Computed values

[DFT-r2SCAN] Au3Bi (space group P63/mmc): DOS at E_F with SOC = 0.30 per eV per atom
[DFT-r2SCAN] TbCu2In (space group Fm-3m): volume = 17.9 Å^3/atom; vs measured: volume 18.10 Å³/atom (diffraction)